Simulation summary

CuInSeS in I212121 | r2SCANh | calculated lowest direct bandgap 0.90 eV | mass density 5.27 g/cc | E_hull (compound itself excluded from the hull) 5 meV atom⁻¹; vs experiment: CuInSeS (alloy, I-42d): band gap = 1.2 eV
TiAu3Te4 in P-43m | r2SCAN+rVV10 | volume per atom 29.0 Å3/atom
RbBiZnTe3 in Cmcm | r2SCAN+rVV10 | calculated lowest direct bandgap 0.87 eV
huanzalaite (magnesium wolframate), carriers: holes | a thermal average over PBEsol's bands (fitted to HSE06's) | hole conductivity effective mass (HSE06 bands) 3.305 m_0
LiMgCd in Cmcm | r²SCAN | net spin moment 0.00 μB/atom
SnGa2MgN4 in I-42m | r²SCAN | largest eigenvalue of κ_lat (r2SCAN, phonon BTE, T = 300 K) 69.71 W/(m K)
Ru2MgO6 in P4_2/mnm | Meep, on r2SCAN with the gap of HSE06 | extinction ratio of the wire grid at 248 nm 14.5 dB | wire grid polarizer transmission (248 nm) 43 %
In2Sb2Se5 in P-3m1 | r2SCAN+rVV10 | net spin moment 0.00 μB/atom